First-principles data

Y3RhO (space group I4/mcm, no. 140) by DFT (r2SCAN) => volume 20 Å³ per atom
zircon-type ScPO4 by r²SCAN+rVV10 => energy of formation -3.2 eV per atom
BaNiO2 (space group Cmcm), temperature: 600, bands: hse06, carriers: holes, doping: 19 by AMSET without the carriers' screening of phonons (r²SCAN's bands fitted to HSE06's, with spin-orbit coupling) => Seebeck coefficient with 10¹⁹ holes per cm³ at 600 K by AMSET 523 μV/K, peak power factor with holes at 600 K by AMSET 3.1 μW/(cm K²), peak power factor with holes at 600 K by AMSET along the best axis 9.5 μW/(cm K²), ratio of the best axis's peak power factor with holes at 600 K by AMSET to the worst axis's at that doping 740.8, peak figure of merit with holes at 600 K for an assumed lattice 0.17
PbVO3 (space group Imma, no. 74) by r²SCAN+U => volume 15 Å³ per atom [lab value: PbVO3 (P4mm): volume = 13.49 Å³/atom (293 K, diffraction)]
CoTiTa2O8 (space group Cmmm, no. 65) by HSE06, on the structure from r²SCAN+U => electronic permittivity 5.18
La2ScGa5O12 (space group C2) by hybrid DFT (HSE06) => theoretical least direct gap 5.21 eV, density 5.66 g/cm³
Ca4AcIr (space group I4/m, no. 87) by DFT (r2SCAN) => mean ε2 of the transitions between bands from 800 to 2500 nm 31.1, mean absorption of a small sphere in water from 700 to 1350 nm 6.0 μm² per μm³, mean absorption of a small sphere in water from 400 to 700 nm 39.6 μm² per μm³
Sm3AgSiSe3S4 (space group P6_3, no. 173) by DFT (r2SCAN) => energy of formation -1.7 eV per atom
α-AgSbS2 (space group C2/c, no. 15) by r²SCAN+rVV10 => net moment 0.0 μB per atom
SnGeSeS (space group R3m, no. 160) by HSE06+D3 => net moment 0.0 μB per atom
Cu3AlS4 (space group I-42m, no. 121) by DFT (r2SCAN) => energy of formation -0.6 eV per atom
Be5Ga2N2S5 (space group R3m, no. 160) by DFT (r2SCAN) => bulk modulus 119 GPa
MgZrRhTl (space group F-43m, no. 216) by DFT (r2SCAN) => bulk modulus 122 GPa
Cu2MgO4 (space group Fd-3m, no. 227) by DFT (r2SCAN) => density 5.01 g/cm³, cohesive energy 4.25 eV/atom
ordered In0.75Al0.25P (space group P-43m, no. 215) by B3LYP => energy of formation -0.5 eV per atom
Na3Li9Ag6BiSb5 (space group P-4m2, no. 115) by r²SCAN with the gap of HSE06, with independent particles => film's extinction coefficient k at 365 nm 2.46, film's refractive index n at 365 nm 3.91
LaRu2B2 (space group Fddd, no. 70) by revTPSS => energy of formation -0.5 eV per atom
NiGe2 (space group Fm-3m, no. 225) by DFT (r2SCAN) => density 7.38 g/cm³, energy above competing phases 59 meV/atom, cohesive energy 4.24 eV/atom, states at Fermi level 0.34 per eV per atom
KTlGa2Te3 (space group P2/m) by Boltzmann equation in r²SCAN+rVV10 => share of the lattice thermal conductivity that is tunnelling between modes at 300 K by the Boltzmann equation in r2SCAN 32.80 %, ratio of the best direction's lattice thermal conductivity to the worst's at 300 K by the Boltzmann equation in r2SCAN 1.14, lattice thermal conductivity in its worst direction at 300 K by the Boltzmann equation in r2SCAN 0.41 W/(m K), mean width of the phonons, as a share of their frequency, at 300 K by the Boltzmann equation in r2SCAN 4.13 %, mean lattice thermal conductivity in r2SCAN with dispersion forces at 300 K 0.44 W/(m K)
KSnSb (space group P3m1, no. 156) by hybrid DFT (HSE06) => energy of formation -0.4 eV per atom
LaHSe (space group P-6m2) by r²SCANh => theoretical band gap 2.9 eV
NaAgIn2Se4 (space group R-3m, no. 166), (11-23) slab by DFT (r2SCAN) => surface energy 0.4 J/m²
Cs4ZnP2 (space group R-3m, no. 166) by hybrid DFT (HSE06) => theoretical least direct gap 1.75 eV, theoretical band gap with spin-orbit coupling 1.43 eV, density 3.58 g/cm³, energy above competing phases -86 meV/atom
Tl2Hg2ZnS4 (space group C2/c) by r²SCAN+rVV10 => net moment 0.0 μB per atom
KCu3Au2 (space group P6/mmm, no. 191) by DFT (r2SCAN) => width of the hyperbolic range of photon energy 0.16 eV, chroma C* 4, lightness L* 81, redness a* 1, yellowness b* 4, least plasma energy over polarisations 4.02 eV
TaRe2Al (space group Fm-3m, no. 225) by DFT (r2SCAN) => density 15.80 g/cm³, energy above competing phases 146 meV/atom, cohesive energy 6.95 eV/atom, states at Fermi level 0.76 per eV per atom
Mo2As (space group P4/nmm, no. 129), (001) slab by DFT (r2SCAN) => work function 3.9 eV
Ho2PdGe6 (space group Amm2, no. 38) by DFT (r2SCAN) => energy of formation -0.5 eV per atom
Y2Cu2O5 (space group P-62m, no. 189) by r²SCAN+U => theoretical least direct gap 0.24 eV
Ga2AsTe (space group P-3m1, no. 164), (0001) slab by r²SCAN+rVV10 => ionization potential 4.9 eV
Cu3ScIn2O6 (space group P6_3/mcm, no. 193) by hybrid DFT (HSE06) => highest vibration at Γ, without the longitudinal shift, in HSE06 732 cm⁻¹, strength of the strongest infrared line in HSE06 3822 km/mol per formula unit, strength per volume of all the infrared lines in HSE06 40.34 km/mol per Å³, share of the strongest infrared line in the strength of all, in HSE06 59 %, frequency of the strongest infrared line in HSE06 357 cm⁻¹
Ta2FeCoSnSb (space group R3m, no. 160) by r²SCAN+rVV10 => energy of formation -0.2 eV per atom